According to vdW-DF-cx, the (11-20) surface of BaPdNiGa (R3m) (8.6 Å film) has an electron work function of 3.12 eV.

At the DFT (r2SCAN) level, the BaFe$_{2}$Se$_{4}$ (100) surface (#87) (slab thickness = 11.5 Å) shows an electron work function of 5.30 eV.

According to HSEsol, the YScPt$_{2}$ (110) surface (#225) (slab thickness = 9.5 Å) has an electron work function of 3.33 eV.

According to DFT (r2SCAN), a film, in (110) orientation, of Sr$_{4}$Mg$_{3}$ (thickness of about 9 Å, with substitution of the outermost Mg by Zn) has an electron work function of 2.49 eV.

At the hybrid DFT (HSE06) level, the ScPt$_{2}$Zn$_{2}$Ga$_{2}$ (0001) surface (#166) (slab thickness = 20.7 Å) shows an electron work function of 3.79 eV.

According to r²SCAN+SOC, the Ta$_{4}$NbMo$_{5}$ (110) surface (#123) (slab thickness = 9.0 Å) has an electron work function of 4.62 eV.

According to DFT-PBEsol, the BaAuO$_{2}$ (11$\bar{2}$0) surface (#166) (slab thickness = 8.4 Å) has an electron work function of 4.51 eV.

According to SG4, the Ce$_{2}$Ru$_{2}$Al (110) surface (#64) (slab thickness = 10.1 Å) has an electron work function of 3.10 eV.

At the DFT (r2SCAN) level, the (110) surface of Al (I4/mmm) (22.0 Å film) shows an electron work function of 4.39 eV. When Al (fcc, Fm-3m) is measured, the work function is 4.28 eV ((110) face).

At the DFT-PBEsol level, the Hf$_{3}$Cu$_{4}$Si$_{2}$ (10$\bar{1}$0) surface (#189) (slab thickness = 10.8 Å) shows an electron work function of 3.59 eV.

According to DFT (r2SCAN), the ScZrPtPd (110) surface (#216) (slab thickness = 9.3 Å) has an electron work function of 3.65 eV.

At the DFT (r2SCAN) level, the Rh$_{4}$CoNi$_{5}$ (110) surface (#12) (slab thickness = 10.5 Å) shows an electron work function of 4.60 eV.

At the hybrid DFT (HSE06) level, a (001) film of Ta2Rh2In (about 8 Å thick (on the ordered crystal's own axes)) shows an electron work function of 4.68 eV.

According to DFT-PBEsol, the Ti$_{2}$V$_{2}$GaS$_{8}$ (110) surface (#44) (slab thickness = 14.5 Å) has an electron work function of 5.16 eV.

According to BLYP, the HfPdCu (110) surface (#107) (slab thickness = 7.1 Å) has an electron work function of 3.53 eV.

According to SOGGA, a (101) film of Ti2WSi2 (about 11 Å thick (on the ordered crystal's own axes), with Hf for the outermost Ti) has an electron work function of 3.76 eV.